{"formula": "cubic terbium dihydride", "xc": "PBE", "ρ_calc [g/cm³]": 7.41, "energy above the lowest-energy combination of other phases [meV atom⁻¹]": -23, "Fermi-level density of states [per eV per atom]": 0.23, "measured": "density = 7.4 g/cm³ (fluorite)"}
{"formula": "VO(PO4)", "sg": "C2", "xc": "G₀W₀@r2SCAN", "computed difference between the direct and fundamental G0W0 band gaps without excitonic effects [eV]": 0.15}
{"formula": "Ga7Ni2Ce", "sg": "Cmcm", "xc": "r2SCAN", "volume per atom [Å³ per atom]": 17}
{"formula": "HfBa2O4", "sg": "I4/mmm", "xc": "an optimally tuned hybrid with spin-orbit coupling", "computed band gap [eV]": 5.5}
{"formula": "RhNb", "sg": "P4/mmm", "xc": "r2SCAN", "enthalpy of formation [eV atom⁻¹]": -0.5}
{"formula": "FeCa2BaTe4I", "sg": "I4/mcm", "xc": "PBE", "net magnetic moment μ [Bohr magnetons per atom]": 0.0}
{"formula": "Zn3OsLi2", "sg": "P-3m1", "xc": "r2SCAN", "shear modulus G [GPa]": 36, "E [GPa]": 95}
{"formula": "OsRb2O4", "sg": "P63/mcm", "xc": "r2SCAN", "ρ_calc [g/cm³]": 5.65, "E_coh per atom [eV atom⁻¹]": 4.51}
{"formula": "Sn6Rh5Ti4", "sg": "R-3m", "xc": "r2SCAN", "maximum on-site magnetic moment [μ_B]": 0.57, "net magnetization [T]": 0.00, "abs((N_↑ − N_↓)/(N_↑ + N_↓)) at E_F [%]": 0.0, "energy change from FM to the most stable non-FM ordering [meV per magnetic atom]": -0.6}
{"formula": "ε-triiron nitride", "xc": "r2SCAN", "volume per atom [Å³ per atom]": 10, "measured": "volume = 10.58 Å³/atom (diffraction)"}
{"formula": "NaBiTi2O6", "sg": "Fm-3m", "xc": "r2SCAN", "ρ_calc [g/cm³]": 6.11, "E_coh per atom [eV atom⁻¹]": 5.53, "measured": "Na0.5Bi0.5TiO3 (alloy, rhombohedral perovskite, R3c): density = 6.01 g/cm³ (ceramic, X-ray density, powder XRD Rietveld)"}
{"formula": "BaLu2Se4", "sg": "P2/m", "xc": "HSEsol", "volume per atom [Å³ per atom]": 30, "measured": "BaLu2Se4 (Pnma): volume = 27.54 Å³/atom (293 K, diffraction)"}
{"formula": "IrCr3", "sg": "P63/mmc", "case": "without spin polarization", "xc": "r2SCAN", "ρ_calc [g/cm³]": 11.83, "E_coh per atom [eV atom⁻¹]": 4.09, "Fermi-level density of states [per eV per atom]": 1.64}
{"formula": "GaCuMn2", "sg": "P4/mmm", "xc": "r2SCAN", "volume per atom [Å³ per atom]": 14}
{"formula": "Be2I3Br", "sg": "P21", "xc": "HSE06", "computed direct gap E_g^dir [eV]": 5.24}
{"formula": "Pt4NiLa", "sg": "Cmmm", "xc": "r2SCAN", "maximum on-site magnetic moment [μ_B]": 0.72, "net magnetization [T]": 0.11, "abs((N_↑ − N_↓)/(N_↑ + N_↓)) at E_F [%]": 4, "energy change from FM to the most stable non-FM ordering [meV per magnetic atom]": 20.8}